Simulation summary

Q: What does DFT (PBE) give for Sn$_5$Si$_9$ (space group R3m) (constrained to the Ge$_5$Si$_9$ lattice)?
A: The mean distance to the nearest neighbour is 2.356 Å and the mean distance from the Sn site to its 4 nearest neighbours is 2.508 Å.

Task: estimate the DFT (PBEsol) result for Au$_2$Bi (space group P6$_3$/mmc).
Answer: volume 21.2 Å³ per atom
As measured, Au2Bi (Fd-3m) has a volume of 20.87 Å³/atom (diffraction).

Task: estimate the DFT (PBE) result for LaLuAl$_2$O$_6$ (space group Pmma) (Pmma ordering, 33% unlike pairs).
Answer: energy relative to the Imm2 order 5.787 meV/atom

Task: estimate the SevenNet-0 (machine-learned potential) result for ordered Ta$_{0.25}$Nb$_{0.75}$O$_2$ (space group P2/m).
Answer: lowest optical phonon at the zone centre (negative if imaginary) 58.55 cm⁻¹

Q: What does DFT (r2SCAN) give for BaHf$_3$O$_6$ (space group P4/mmm) (remark: doubtful: it includes the strain energy of another functional's geometry)?
A: The formation energy is -2.99 eV per atom.

Q: What does DFT (PBE) give for cadmium(II) carbonate (space group R$\bar{3}$c) (constrained to the MgCO$_3$ lattice) (remark: without LO-TO splitting)?
A: The highest zone-center phonon frequency is 1537 cm⁻¹.

Q: What does WC give for Sr$_2$ZrVO$_6$ (space group P4/mmm) (under biaxial strain of +4.5% in the (001) plane) (remark: doubtful: it includes the strain energy of another functional's geometry)?
A: The energy relative to the unstrained cell is 79.04 meV/atom.

Task: estimate the PBE+D3(BJ) result for cuprous tetrachloroaluminate (space group Cmmm).
Answer: volume 20.5 Å³ per atom
Experiment gives CuAlCl4 (Pna21) a volume of 25.06 Å³/atom (293 K, diffraction).

Task: estimate the DFT (PBEsol) result for Al$_2$InGa$_3$As$_6$ (space group P31m) (biaxially strained by +1.6% in the (0001) plane, cell otherwise fixed) (remark: doubtful: the gap is so narrow that the bands may be inverted).
Answer: mean electron effective mass 0.03 electron masses

Task: estimate the HSE06@PBE result for an ultrathin sheet of SrBrI.
Answer: theoretical band gap 5.49 eV

Q: What does PET-OMAD-S (machine-learned potential) give for Sn$_3$SeTe$_2$ (space group P$\bar{3}$m1) (at 2 GPa) (remark: without LO-TO splitting)?
A: The highest zone-center phonon frequency is 143 cm⁻¹.

Q: What does BLYP give for PbSiC$_2$ (space group R3m) (remark: without LO-TO splitting)?
A: The highest zone-center phonon frequency is 768 cm⁻¹.

Task: estimate the DFT (r2SCAN) result for AlB2-type scandium diboride (at 3 GPa).
Answer: density of states within about 0.2 eV of the Fermi level 0.276 states/eV per atom and mean Fermi velocity 6.353 10⁵ m/s

Task: estimate the DFT (PBE) result for an ultrathin sheet of BiSb$_5$Te$_9$ (+2% in-plane uniaxial strain perpendicular to the shortest lattice vector).
Answer: theoretical band gap 0.57 eV

Q: What does SevenNet-0 (machine-learned potential) give for KBiTe$_2$ (space group R$\bar{3}$m)?
A: The formation energy is -0.66 eV per atom.

Task: estimate the rigid-ion Morse (force field) result for TiGeO$_4$ (space group Pmmm) (uniaxially strained by +1% along [100]).
Answer: energy relative to the unstrained cell 1.245 meV/atom and uniaxial stress, positive in tension 3.996 GPa

Task: estimate the r2SCAN+D4 result for LaAlO3 (space group Imma) (+3.6% biaxial strain in the (001) plane).
Answer: mean electron effective mass 0.67 electron masses

Task: estimate the DFT (r2SCAN) result for an ultrathin sheet of Ge$_2$PtS$_3$Se$_3$ (remark: doubtful).
Answer: ionization potential 5.80 eV

Q: What does DFT (r2SCAN) give for In$_2$GaAl$_2$P$_5$ (space group R3m) (+3.6% [1$\bar{1}$00] uniaxial strain, lateral dimensions fixed)?
A: The mean distance to the nearest neighbour is 2.415 Å, the shortest distance from Al to its first shell of neighbours is 2.370 Å and the longest distance from Al to its first shell of neighbours is 2.477 Å.

Task: estimate the MACE-MPA-0 (machine-learned potential) result for Na2Mn2PAs (space group P4mm) (remark: doubtful: it relaxed to a cell whose proportions differ from the given one's by over 8%).
Answer: shear modulus (Hill average) 27.07 GPa, Young's modulus (Hill average) 63.94 GPa, Poisson's ratio (Hill average) 0.181, longitudinal speed of sound in a polycrystal 4.165 km/s, transverse speed of sound in a polycrystal 2.600 km/s and elastic Debye temperature 324.9 K

Q: What does rSCAN give for Mg$_3$Zn$_2$Cd$_3$Se$_8$ (space group Pm) (constrained to the Mg$_3$Zn$_2$Cd$_3$S$_8$ lattice)?
A: The mean electron effective mass is 0.13 electron masses.

Task: estimate the hybrid DFT (HSE06) result for zincblende zinc monosulfide (under biaxial strain of -1% in the (111) plane).
Answer: theoretical band gap 2.96 eV
When unstrained ZnS (sphalerite, F-43m) is measured, the band gap is 3.6 eV (at Γ).

Q: What does DFT (r2SCAN) give for berthierite (FeSb$_2$S$_4$) (uniaxially strained by -2.4% along [100]) (remark: doubtful)?
A: The longest distance from S to its first shell of neighbours is 2.445 Å and the mean transverse strain is 0.573 %.

Task: estimate the CHGNet 0.3.0 (machine-learned potential) result for LaY$_3$O$_6$ (space group R3) (under biaxial strain of -1% in the (0001) plane).
Answer: volume 15.5 Å³ per atom

Task: estimate the DFT (r2SCAN) result for ordered Ga$_{0.5}$In$_{0.5}$N (space group P3m1).
Answer: lowest optical phonon at the zone centre (negative if imaginary) 107.8 cm⁻¹

Task: estimate the DFT (PBE) result for Li$_6$ZnO$_4$ (space group P4$_2$/nmc) (under biaxial strain of +1.5% in the (001) plane).
Answer: strain normal to the (001) plane -0.747 %

Q: What does DFT (PBEsol) give for W$_2$MoO$_9$ (space group P$\bar{3}$m1) (under biaxial strain of -1.2% in the (11$\bar{2}$0) plane) (remark: doubtful: the gap is so narrow that the bands may be inverted)?
A: The mean electron effective mass is 0.22 electron masses.

Q: What does DFT (r2SCAN) give for PbSi$_4$C$_5$ (space group I$\bar{4}$)?
A: The mean electron effective mass is 0.34 electron masses.

Q: What does PBE+D3(BJ) give for TaSnMo$_2$Se$_8$ (space group P$\bar{6}$m2)?
A: The volume is 21.4 Å³ per atom.

Q: What does PBE+D3(BJ) give for MoReSn$_2$S$_8$ (space group P3m1) (under biaxial strain of -1.5% in the (0001) plane)?
A: The strain normal to the (0001) plane is 0.472 %.

Q: What does DFT (r2SCAN) give for Nb$_2$MoWFe$_8$ (space group P3m1) (remark: doubtful: it includes the strain energy of another functional's geometry)?
A: The formation energy is 0.16 eV per atom.

Q: What does rSCAN give for a sheet of AuAlSe2 (+1.5% biaxial strain in its plane) (remark: doubtful)?
A: The ionization potential is 5.63 eV.